First-principles data

At the DFT (PBE) level, rock-salt strontium oxide (Fm3̄m) (under 12 GPa pressure) shows a shear modulus (Hill average) of 68.70 GPa, a Young's modulus (Hill average) of 176.4 GPa, an elastic constant C11 of 273.2 GPa, an elastic constant C12 of 67.07 GPa and an elastic constant C44 of 52.09 GPa. In experiments on SrO (Fm-3m) at ambient pressure, the shear modulus is 58.7 GPa, the Young's modulus is 146.9 GPa (240 K, Hill average of single-crystal elastic constants), the C11 is 172.6 GPa (single crystal, 200 K) and the C44 is 56 GPa (single crystal, single-crystal ultrasonics). In experiments on SrO (NaCl type, Fm-3m) at ambient pressure, the C12 is 45 GPa (single crystal, 298 K). According to PET-OMAD-S (machine-learned potential), cubic LuHgSn intermetallic (F4̄3m) has a shear modulus (Hill average) of 5.17 GPa, a Young's modulus (Hill average) of 15.11 GPa, an elastic constant C11 of 69.40 GPa, an elastic constant C12 of 60.87 GPa, an elastic constant C44 of 5.89 GPa and a Poisson's ratio (Hill average) of 0.461. According to DFT (PBE), rock-salt lead selenide (Fm3̄m) (under 8 GPa pressure) has a shear modulus (Hill average) of 34.18 GPa, a Young's modulus (Hill average) of 89.78 GPa, an elastic constant C11 of 203.9 GPa, an elastic constant C12 of 18.38 GPa, an elastic constant C44 of 14.84 GPa and a Poisson's ratio (Hill average) of 0.314. Experimentally, PbSe (Fm-3m) at ambient pressure has a shear modulus of 25.4 GPa, a C12 of 19 GPa (300 K) and a Poisson's ratio of 0.27 (polycrystal, PECS sintered). Experimentally, PbSe (rock salt, Fm-3m) at ambient pressure has a Young's modulus of 65.2 GPa (ultrasonic sound velocity), a C11 of 123.7 GPa (298 K) and a C44 of 16.42 GPa (195.8 K). At the PET-MAD-S 1.6 (machine-learned potential) level, Cu2MoRu (P4/mmm) shows a shear modulus (Hill average) of 39.70 GPa, a Young's modulus (Hill average) of 111.3 GPa, an elastic constant C11 of 274.9 GPa, an elastic constant C12 of 205.8 GPa, an elastic constant C13 of 147.3 GPa and an elastic constant C33 of 199.7 GPa. At the PET-OMat-S+D3(BJ) (machine-learned potential) level, rhombohedral MoSeTe (R3m) shows a shear modulus (Hill average) of 37.01 GPa, a Young's modulus (Hill average) of 90.55 GPa, an elastic constant C11 of 163.0 GPa, an elastic constant C12 of 35.59 GPa, an elastic constant C13 of 15.04 GPa and an elastic constant C33 of 74.67 GPa. According to PET-OMAD-S (machine-learned potential), cubic Ta₃V intermetallic (Fm3̄m) has a shear modulus (Hill average) of 23.07 GPa, a Young's modulus (Hill average) of 66.25 GPa, a highest zone-centre vibration of the computed cell of 200.8 cm⁻¹, an energy of mixing from V and Ta in the Im-3m structure of 44.07 meV/atom, a Poisson's ratio (Hill average) of 0.436 and a longitudinal speed of sound in a polycrystal of 3.686 km/s. According to PET-OMAD-S (machine-learned potential), MgHgSe2 (R3m) has a shear modulus (Hill average) of 12.63 GPa, a Young's modulus (Hill average) of 34.80 GPa, an elastic constant C11 of 70.16 GPa, an elastic constant C12 of 40.31 GPa, an elastic constant C13 of 34.25 GPa and an elastic constant C33 of 68.38 GPa. At the SevenNet-l3i5 (machine-learned potential) level, hexagonal Mo₂CSi (P6̄m2) shows a shear modulus (Hill average) of 82.45 GPa, a Young's modulus (Hill average) of 216.7 GPa, an elastic constant C11 of 307.0 GPa, an elastic constant C12 of 143.9 GPa, an elastic constant C13 of 131.7 GPa and an elastic constant C33 of 318.8 GPa.